DFT results

When strontium oxide (P6₃/mmc, No. 194) (in the BaO lattice) is calculated with DFT-HSE06, the calculated Eg is 3.41 eV. As measured, unstrained SrO (rocksalt, Fm-3m) has a band gap of 6.1 eV (powder, O K-edge XES and XAS).